LiPb (No. 43) | PET-MAD-S 1.6 (machine-learned potential) | volume 23.6 Å³/atom; vs observed: LiPb (R-3m): volume 22.21 Å³/atom (diffraction)
2H-WSe$_{2}$, +2% (0001) biaxial strain | r2SCAN+rVV10 | volume 21.3 Å³/atom; vs observed: unstrained WSe2 (P63/mmc): volume 20.26 Å³/atom (diffraction)
Hf$_{2}$NbTi$_{2}$C$_{5}$ (No. 44) | GGA-PBEsol | volume 11.1 Å³/atom
HfGeSi (No. 15) | WC | volume 16.7 Å³/atom
CuPt-ordered Ga$_{2}$PAs, +2.25% (0001) biaxial strain | GFN1-xTB (tight binding) | volume 23.9 Å³/atom
Y$_{2}$CoAgBi$_{2}$ (No. 160), -2% (0001) biaxial strain | MACE-MPA-0 (machine-learned potential) | volume 24.2 Å³/atom
Mn$_{2}$GaAl$_{2}$Ge (No. 99) | GGA-PBE | volume 15.1 Å³/atom
GaBNSb (No. 187) | PBE+D3(BJ) | volume 18.3 Å³/atom
Cr$_{2}$Te$_{3}$ (No. 148) | PBE+D2 | volume 24.8 Å³/atom; vs observed: Cr2Te3 (P-31c): volume 24.27 Å³/atom (diffraction)
Sr2RuSnO6 (I4/m), uniaxial strain ε = +1.2% along [100] | MACE-MPA-0 (machine-learned potential) (remark: not the ground state) | volume 13.3 Å³/atom
Ni$_{11}$Ge$_{2}$Te$_{4}$ (No. 99), pressurized to 8 GPa | rVV10 | volume 14.7 Å³/atom
WP (No. 187) | GGA-PBEsol | volume 14.3 Å³/atom; vs observed: WP (Pnma): volume 14.39 Å³/atom (diffraction)
LaH$_{2}$F (No. 191), -2% [11$\bar{2}$0] uniaxial strain | r²SCAN | volume 17.4 Å³/atom
Sc4AlN5 (C2/m) | PET-MAD-S 1.6 (machine-learned potential) | volume 10.7 Å³/atom
Sn$_{2}$InTaO$_{6}$ (No. 123) | PET-OMat-S (machine-learned potential) | volume 14.0 Å³/atom
Hf3Ti5N8 (Pmmm) | PET-OMAD-S (machine-learned potential) | volume 10.2 Å³/atom